Within BEEF-vdW, GaCo2Fe [Fm-3m, no. 225] (at 6 GPa) is found to have a V/N of 11.4 Å³/atom. Experiment gives GaCo2Fe (Fm-3m) at ambient pressure a volume of 11.80 Å³/atom (diffraction).

Within DFT (LDA), CdSr2GeN [P2_1/m, no. 11] (-3% biaxial strain in the (001) plane) is found to have a calculated energy band gap of 0.00 eV.